{"formula": "Lu₆WO₁₂ (lutetium tungsten oxide)", "sg": "#148", "case": "S dopant on an O site (S_O) (next to 4 Lu), S doping level: 8.33%", "xc": "DD-PBE0", "computed largest energy gap near the Fermi level [eV]": 4.169, "computed electronic gap between occupied and empty levels [eV]": 4.169}
{"formula": "Cu₂CdSnTe₄ (copper cadmium tin telluride)", "sg": "#121", "xc": "HISS", "computed largest energy gap near the Fermi level [eV]": 1.148, "computed electronic gap between occupied and empty levels [eV]": 1.148}
{"formula": "Mg-Mn-Ga compound Mg₁₄MnGa", "sg": "#187", "case": "neutral Ga on the Mg site (Ga_Mg) (next to 1 Ga, 10 Mg and 1 Mn), 48-atom supercell, referenced to the pure elements", "xc": "MACE-MPA-0 (machine-learned potential)", "energy of formation [eV]": -0.27}
{"formula": "Sb₂Te₃", "sg": "#164", "case": "two-dimensional (2D) nanosheet, 3-layer slab", "xc": "r2SCAN+D3(BJ)", "mean NN distance [angstrom]": 3.026, "thickness between the outermost atoms [angstrom]": 28.57, "average spacing between neighboring layers [angstrom]": 10.60}
{"formula": "Sc₂TiVO₆ (scandium titanium vanadium oxide)", "sg": "#146", "case": "Hf dopant on a Sc site (Hf_Sc) (site 2 of 2), Hf doping level: 12.5%", "xc": "HLE16", "remark": "not the ground state", "computed largest energy gap near the Fermi level [eV]": 0.392, "computed electronic gap between occupied and empty levels [eV]": 0.000}
{"formula": "SbBO₃", "case": "P dopant on a Sb site (P_Sb) in a sheet, site fraction 1/6", "xc": "BEEF-vdW", "remark": "doubtful", "IP [eV]": 6.29}
{"formula": "Fe-Ni compound Fe₄Ni", "sg": "#166", "case": "(10-11) surface plane, 8.4 Å thick layer", "xc": "BEEF-vdW", "remark": "doubtful: it includes the strain energy of another functional's geometry", "surface formation energy [J/m²]": 2.26}
{"formula": "scheelite-type YVO₄", "sg": "#88", "case": "Au dopant on a vanadium site (Au_V), site fraction 1/4", "xc": "LDA", "net spin magnetisation per cell [Bohr magnetons]": 2, "maximum spin magnetic moment on a single atom [Bohr magnetons]": 0.453}
{"formula": "TaH2", "case": "(111) film, about 10 Å thick, with N for the outermost H", "xc": "HSE06", "WF [eV]": 5.07}
{"formula": "Zr₂TiSn₂Se₁₀ (zirconium titanium tin selenide)", "sg": "#12", "case": "two-dimensional (2D) nanosheet, 2-layer slab", "xc": "rVV10", "IP [eV]": 5.84}
{"formula": "alpha′-CoFe", "case": "Bi dopant on a Fe site (Bi_Fe), site fraction 1/16", "xc": "r2SCAN", "density of states within about 0.4 eV of the Fermi energy [states/eV per atom]": 0.448, "DOS spin polarization near E_F [%]": -40.48, "net spin magnetisation per cell [Bohr magnetons]": 74.31, "maximum spin magnetic moment on a single atom [Bohr magnetons]": 3.143}
{"formula": "Ba-Rh-Pd-Ga compound Ba₂RhPdGa", "sg": "#129", "case": "(100) surface plane, 8.9 Å thick layer", "xc": "HSE06", "remark": "doubtful: it includes the strain energy of another functional's geometry", "surface formation energy [J/m²]": 0.67}
{"formula": "Nb-Pd compound NbPd₄", "sg": "#87", "case": "(100) surface plane, 9.4 Å thick layer", "xc": "HSE06", "remark": "doubtful: it includes the strain energy of another functional's geometry", "surface formation energy [J/m²]": 1.94}
{"formula": "BiSbTe₃", "sg": "#160", "case": "two-dimensional (2D) nanosheet, layer count 1", "xc": "HSE03", "remark": "doubtful", "IP [eV]": 5.40}
{"formula": "Sc-Ni-Zn compound Sc₃NiZn₂", "sg": "#65", "case": "(100) surface plane, 11.6 Å thick layer", "xc": "HSE06", "density of states within about 0.2 eV of the Fermi energy [states/eV per atom]": 0.568}
{"formula": "Sr5InAl8", "sg": "R-3m", "case": "Ba substituting for Sr (18-fold site), 1 in 20", "xc": "mTASK", "density of states within about 0.4 eV of the Fermi energy [states/eV per atom]": 0.342}
{"formula": "CaPtH₄ (calcium platinum hydride)", "sg": "#71", "case": "(100) surface plane, 3.9 Å thick layer", "xc": "LDA", "E_vac − E_CBM [eV]": 3.73}
{"formula": "Au-Ag-Cd-Sn compound Au₄Ag₂Cd₂Sn", "sg": "#12", "xc": "PBEsol", "density of states within about 0.4 eV of the Fermi energy [states/eV per atom]": 0.297}
{"formula": "Fe-Co-Ni compound FeCo₃Ni₁₂", "sg": "#123", "xc": "PET-OMat-S (machine-learned potential)", "formation energy [eV atom⁻¹]": -0.01}
{"formula": "La-Au-In compound LaAuIn", "sg": "#62", "case": "(110) surface plane, 8.1 Å thick layer", "xc": "BEEF-vdW", "density of states within about 0.2 eV of the Fermi energy [states/eV per atom]": 0.681}
{"formula": "MnS₅F", "sg": "#1", "case": "two-dimensional (2D) nanosheet, 2-layer slab", "xc": "LDA", "remark": "doubtful", "WF [eV]": 5.49}
{"formula": "W-Mo-Cr compound W₄Mo₄Cr", "sg": "#69", "case": "(010) surface plane, 9.3 Å thick layer", "xc": "SG4", "WF [eV]": 4.24}
{"formula": "Fe-Co-Ru-Ga compound Fe₂Co₅RuGa₈", "sg": "#139", "xc": "r2SCAN", "remark": "doubtful", "DOS spin polarization near E_F [%]": -13.99}
{"formula": "Ag9Cu", "sg": "P4/m", "case": "(101) surface, 13.5 Å film", "xc": "PBEsol", "remark": "doubtful: the k-mesh, or the interpolation on it, may be too coarse", "density of states within about 0.2 eV of the Fermi energy [states/eV per atom]": 0.289}
{"formula": "GaAl5", "sg": "P-3m1", "case": "Pb substituting for Ga, 1 in 4", "xc": "PBEsol", "substitutional energy [eV]": 1.21}
{"formula": "Sn₃Si₅CGe₇", "sg": "#8", "xc": "r2SCAN", "density of states within about 0.4 eV of the Fermi energy [states/eV per atom]": 0.073}
{"formula": "HgZn2SSe2", "sg": "Imm2", "case": "(010) surface, 4.0 Å film", "xc": "HSE06", "mean NN distance [angstrom]": 2.372, "z_max − z_min of the slab's atomic positions [angstrom]": 3.278, "smallest interatomic separation [angstrom]": 2.322}
{"formula": "HfZr₂TiN₄ (hafnium zirconium titanium nitride)", "sg": "#156", "case": "(11-20) surface plane, 6.2 Å thick layer", "xc": "HSE06", "remark": "doubtful: it includes the strain energy of another functional's geometry", "surface formation energy [J/m²]": 2.44}
{"formula": "Ca₇CuPt₂O₁₂ (calcium copper platinum oxide)", "sg": "#5", "xc": "WC", "computed largest energy gap near the Fermi level [eV]": 1.463, "computed electronic gap between occupied and empty levels [eV]": 0.562}
{"formula": "scheelite-type ScVO₄ (001) surface", "case": "10.6 Å thick layer", "xc": "HISS", "computed minimum vertical band gap [eV]": 4.873, "observed": "bulk ScVO4 (I41/amd): optical gap = 3.49 eV (77 K, lowest band of the luminescence excitation spectrum)"}
{"formula": "NbMoSe4", "case": "neutral Se vacancy (next to 2 Mo and 1 Nb) in a sheet, 36-atom cell", "xc": "PBEsol", "density of states within about 0.4 eV of the Fermi energy [states/eV per atom]": 0.496}
{"formula": "La-Ir-Pt compound La₈IrPt₅", "sg": "#82", "xc": "MS-B86bl", "density of states within about 0.4 eV of the Fermi energy [states/eV per atom]": 0.861}